[r2SCAN] 51R-SiC (R3m), +1.5% uniaxial strain along [0001], other dimensions held: elastic strain energy = 4.076 meV per atom, uniaxial stress σ (positive in tension) = 8.325 GPa
[MACE-MPA-0 (machine-learned potential)] orthorhombic CN3V4 (Cmmm): arithmetic mean of the Voigt and Reuss shear moduli = 103.1 GPa, isotropic Young's modulus in the Voigt–Reuss–Hill (VRH) scheme = 277.0 GPa, Poisson's ratio from the Hill-averaged bulk and shear moduli = 0.343, longitudinal wave speed cL in a polycrystal = 8.373 km s⁻¹, transverse acoustic velocity vT in polycrystalline form = 4.094 km s⁻¹, Debye temperature derived from elastic moduli = 665.7 K
[MACE-MPA-0 (machine-learned potential)] rhombohedral ordered Mg0.5Zn0.5O (R3m), +1.5% biaxial strain in the (0001) plane, other dimensions held: min. optical phonon freq. at Γ (imag. as negative) = 119.2 cm^-1
[r2SCAN+rVV10] metacinnabar (HgS), on the lattice of CdS: B0 = 69 GPa [observed: unstrained HgS (α (cinnabar), P3121): bulk modulus = 19.4 GPa (298 K)]
[r2SCAN] monoclinic Al2B3N3P2 (Cm), at 20 GPa (remark: doubtful): harmonic mean of the directional hole effective masses = 0.430 m0
[HSE06@PBE] fluorite-type BaF2: calculated smallest valence-to-conduction band gap at the same k-point = 8.822 eV [observed: smallest direct gap = 11.0 eV (far-UV reflectance)]
[GW (G₀W₀@PBE)] trigonal AsB2Sb (P3m1): calculated band-gap energy = 1.1 eV
[PBE] rhombohedral Cd4Se4TeZn (R3m), -1% uniaxial strain along [0001]: atomic volume = 30 Å^3/atom